When yttrium scandium gallium oxide (Y2ScGaO6) (No. 146) is calculated with MACE-MPA-0 (machine-learned potential) (remark: without LO-TO splitting), the top zone-centre optical mode is 586 cm-1. When ZB InAs (uniaxial [111] strain of +1%) is calculated with PBEsol (remark: without LO-TO splitting), the top zone-centre optical mode is 208 cm-1. Experiment gives unstrained InAs (zinc blende, F-43m) a highest zone-centre phonon of 217.3 cm⁻¹ (300 K, Raman). When strontium titanium niobium oxide (Sr2TiNbO6) (No. 123) is calculated with SevenNet-0 (machine-learned potential) (remark: without LO-TO splitting), the top zone-centre optical mode is 582 cm-1. We ran SevenNet-0+D3(BJ) (machine-learned potential) on SnSiO4 (Imm2) (remark: without LO-TO splitting) and found that its top zone-centre optical mode is 1060 cm-1. We ran PET-OMat-S (machine-learned potential) on zinc indium titanium nitride (ZnIn2TiN4) (No. 187) (remark: without LO-TO splitting) and found that its top zone-centre optical mode is 545 cm-1. When AlSb (F-43m) (+2% biaxial strain in the (111) plane) is calculated with PBEsol (remark: without LO-TO splitting), the top zone-centre optical mode is 307 cm-1. Measurements on unstrained AlSb (F-43m) find a highest zone-centre phonon of 319 cm⁻¹ (infrared reststrahlen reflectivity). We ran PBEsol on double perovskite NbScBa2O6 (remark: without LO-TO splitting) and found that its top zone-centre optical mode is 785 cm-1. We ran SevenNet-l3i5 (machine-learned potential) on lanthanum manganese oxide (La2Mn2O7) (No. 227) (remark: without LO-TO splitting) and found that its top zone-centre optical mode is 538 cm-1. We ran PET-OMat-S (machine-learned potential) on Al2NP (No. 156) (-2% (0001) biaxial strain) (remark: without LO-TO splitting) and found that its top zone-centre optical mode is 639 cm-1. We ran MACE-MPA-0 (machine-learned potential) on VPt2Si3 (Pmc21) (remark: without LO-TO splitting) and found that its top zone-centre optical mode is 355 cm-1. When InB3Sb4 (P-43m) is calculated with PBEsol (remark: without LO-TO splitting), the top zone-centre optical mode is 523 cm-1. When zirconium molybdenum nitride (ZrMoN2) (No. 164) is calculated with PET-OMAD-S (machine-learned potential) (remark: without LO-TO splitting), the top zone-centre optical mode is 841 cm-1. When LuOBiS2 (No. 129) (cell parameters taken from LaOBiS2) is calculated with PBE+D3(BJ) (remark: without LO-TO splitting), the top zone-centre optical mode is 474 cm-1. We ran PET-OMat-S (machine-learned potential) on hexagonal FeSe (remark: without LO-TO splitting) and found that its top zone-centre optical mode is 175 cm-1. When the Ta-Ni-Al compound Ta4NiAl11 (No. 21) is calculated with SevenNet-0 (machine-learned potential) (remark: without LO-TO splitting), the top zone-centre optical mode is 337 cm-1. We ran MACE-MPA-0 (machine-learned potential) on GaBP2 (R3m) (-0.5% uniaxial strain along [0001]) (remark: without LO-TO splitting) and found that its top zone-centre optical mode is 555 cm-1. We ran PBEsol on YScGaN3 (Imm2) (remark: without LO-TO splitting) and found that its top zone-centre optical mode is 579 cm-1. We ran PET-MAD-S 1.6 (machine-learned potential) on indium gallium phosphide (InGaP2) (No. 115) (cell parameters taken from InGaAs2) (remark: without LO-TO splitting) and found that its top zone-centre optical mode is 297 cm-1. As measured, unstrained InGaP2 (alloy, F-43m) has a highest zone-centre phonon of 372 cm⁻¹ (infrared transmission). We ran SevenNet-l3i5 (machine-learned potential) on ZrCo6Ge3Si3 (P-6m2) (remark: without LO-TO splitting) and found that its top zone-centre optical mode is 425 cm-1. When Al4Se3S (P3m1) (-0.5% biaxial strain in the (0001) plane) is calculated with PET-OMAD-S+D3(BJ) (machine-learned potential) (remark: without LO-TO splitting), the top zone-centre optical mode is 474 cm-1. We ran MACE-MPA-0 (machine-learned potential) on NiMn2Zn (P4/mmm) (remark: without LO-TO splitting) and found that its top zone-centre optical mode is 273 cm-1. We ran PBE on TiSiC2 (No. 186) (+3% [0001] uniaxial strain, lateral dimensions fixed) (remark: without LO-TO splitting) and found that its top zone-centre optical mode is 736 cm-1. We ran PBEsol on Mg4SSeTe2 (No. 111) (+1% (001) biaxial strain) (remark: without LO-TO splitting) and found that its top zone-centre optical mode is 308 cm-1. When CuAu-I ordered InGaAs2 (No. 115) (P = 1.5 GPa) is calculated with PBEsol (remark: without LO-TO splitting), the top zone-centre optical mode is 247 cm-1. When GeSiO4 (No. 82) is calculated with PBEsol (remark: without LO-TO splitting), the top zone-centre optical mode is 992 cm-1. When the Au-Pb compound Au2Pb (No. 227) (-2% (001) biaxial strain) is calculated with PET-OMat-S (machine-learned potential) (remark: without LO-TO splitting), the top zone-centre optical mode is 171 cm-1. When D03 GaFe3 is calculated with PBE (remark: without LO-TO splitting), the top zone-centre optical mode is 274 cm-1. We ran r2SCAN on cadmium mercury zinc selenide (Cd3Hg3Zn2Se8) (No. 35) ((001) in-plane biaxial strain of +2.4%, no out-of-plane cell relaxation) (remark: without LO-TO splitting) and found that its top zone-centre optical mode is 192 cm-1. When a sheet of lead zinc selenide (PbZnSe2) (ε_biax = +3% in plane) is calculated with PBE (remark: without LO-TO splitting), the top zone-centre optical mode is 209 cm-1. We ran PET-OMat-S (machine-learned potential) on the Pt-Co-Ag-Al compound Pt2Co3AgAl6 (No. 164) (remark: without LO-TO splitting) and found that its top zone-centre optical mode is 311 cm-1. We ran MACE-MPA-0 (machine-learned potential) on ScCu2GaO4 (P-3m1) (-1.5% biaxial strain in the (0001) plane) (remark: without LO-TO splitting) and found that its top zone-centre optical mode is 684 cm-1. When Pb2GeSiO8 (No. 35) is calculated with MACE-MPA-0 (machine-learned potential) (remark: without LO-TO splitting), the top zone-centre optical mode is 697 cm-1.